compound  symmetry  case  method  remark  result  experiment
hexagonal In2Cd3Ge3C2  P-6m2, No. 187  pressurized to 3 GPa  PBEsol  -  volume per atom 19.5 Å^3/atom  -
ilmenite CdSnO3  R-3  -  PBEsol  -  average electron effective mass 0.16 m_0  -
GdSBr  P21/c  -  PBE+U  -  volume per atom 27.4 Å^3/atom  -
monoclinic TiZrSiGe  Pm, No. 6  pressurized to 12 GPa  LDA  -  calculated band-gap energy 0.00 eV  -
tetragonal In3PAs2  I-4m2, No. 119  +1.5% biaxial strain parallel to (001)  PBEsol  -  length of lattice vector a 4.326 Å; lattice parameter c 17.71 Å; density 5.265 g/cm3; mean nearest-neighbour distance 2.609 Å; shortest As–neighbor distance in the first coordination shell 2.637 Å; longest As bond length in the first coordination shell 2.638 Å  -
tetragonal HgCd4Se5  I-4m2, No. 119  +3% biaxial strain parallel to (100)  PBEsol  -  E_strained − E_unstrained 11.59 meV per atom; mean in-plane stress σ∥ (positive = tensile) 2.271 GPa  -
tetragonal Zn2V6CSe  P4/mmm, No. 123  -  MACE-MPA-0 (machine-learned potential)  -  elastic stiffness coefficient c11 318.6 GPa; elastic stiffness coefficient c12 12.47 GPa; elastic stiffness coefficient c13 26.18 GPa; elastic stiffness coefficient c33 328.3 GPa; elastic stiffness coefficient c44 -58.28 GPa  -
BiSb3Se2Te4  -  2D form, in-plane uniaxial ε = +0.8%, ⊥ shortest lattice translation  HSE06  -  electron affinity 4.25 eV  -
rhombohedral ScTe2Sb3Se  R3m, No. 160  -1% biaxial strain parallel to (10-10)  PBE  -  E_strained − E_unstrained 1.158 meV per atom; mean in-plane stress σ∥ (positive = tensile) -0.637 GPa  -
cubic SnCs2I6  Fm-3m, No. 225  ε_[001] = +2%, uniaxial  PBEsol  without LO-TO splitting  top zone-centre optical mode 158 1/cm  -
orthorhombic Sr3P4  Fdd2, No. 43  -  PBEsol  -  volume per atom 25.1 Å^3/atom  volume = 25.90 Å³/atom (diffraction)
rhombohedral Cu3Co  R-3m, No. 166  -  EAM (force field)  without LO-TO splitting  top zone-centre optical mode 290 1/cm  -